compound, symmetry, case, functional, volume per atom [Å^3/atom], experiment
As1 La1 Os1, P4/nmm, spin-restricted, PBE, 22.3, -
ilmenite NaSbO3, R-3, -, HSE06, 13.1, volume 12.92 Å³/atom (diffraction)